Computed values

compound; space group; theory; remark; ΔEf [eV atom⁻¹]; experiment
rock-salt titanium nitride; -; optB86b-vdW; -; -1.95; formation enthalpy -334.4 kJ/mol (298 K)
cubic mercuric fluoride; -; revPBE; -; -1.22; formation enthalpy -422.6 kJ/mol (cubic, 298 K)
SmPd2Al3; P6/mmm; optB86b-vdW; -; -0.85; -
HoAu3; Pmmn; r2SCAN0; -; -0.77; -
SrMgF4 (strontium magnesium fluoride); P2_1; revTPSS; -; -3.69; -
K3SmGa3B12S12I; P6322; revTPSS; -; -0.83; -
monoclinic tungsten trioxide; P2_1/c; rev-vdW-DF2; -; -2.27; formation enthalpy -842.9 kJ/mol
NaFeO2 (sodium ferrite); Pna2_1; BEEF-vdW, with its ensemble's spread; -; -1.59; formation enthalpy -698.3 kJ/mol (orthorhombic, 298 K)
CaSnSiO5; C2/c; vdW-DF3-opt2; -; -2.69; -
TiS3; P21/m; BLYP; it relaxed far from the starting structure; -0.96; -
cesium tin(IV) iodide double perovskite; -; BEEF-vdW; -; -0.97; -
MnP-type IrSi; Pnma; PBE; -; -0.68; formation enthalpy -128.8 kJ/mol (powder, high-temperature direct synthesis calorimetry)
YNi2B2C; I4/mmm; r2SCAN+rVV10; -; -0.57; -
montebrasite (LiAl(PO4)(OH)); -; PBEsol; -; -2.43; -
CePt2; Fd-3m; MS2; -; -1.05; -
IrSe2 (iridium diselenide); Pnma; PBEsol; -; -0.36; -
BeAlSiO4(OH); P2_1/c; RPBE; -; -2.38; formation enthalpy -2533 kJ/mol (euclase, 298 K)
C15 NbCo2; -; LDA; -; -0.24; formation enthalpy -13.7 kcal/mol (298 K)
3R-copper indium oxide; -; PBEsol; -; -1.16; -
In6S7 (hexaindium heptasulfide); P2_1/m; r2SCAN; -; -0.71; -
cubic CoSe2; Pa-3; PBE; -; -0.28; formation enthalpy -105.5 kJ/mol (298.15 K, selected mean of calorimetric and electrochemical cell values)
NaBO2 (sodium metaborate); R-3c; PBE; -; -2.26; formation enthalpy -975.7 kJ/mol, or -2.528 eV/atom (298 K)
ZnMoO4; P-1; RPBE; it relaxed far from the starting structure; -1.74; formation enthalpy -1139.7 kJ/mol
Bi2Ge3O9; P6_3/m; BEEF-vdW; -; -1.52; -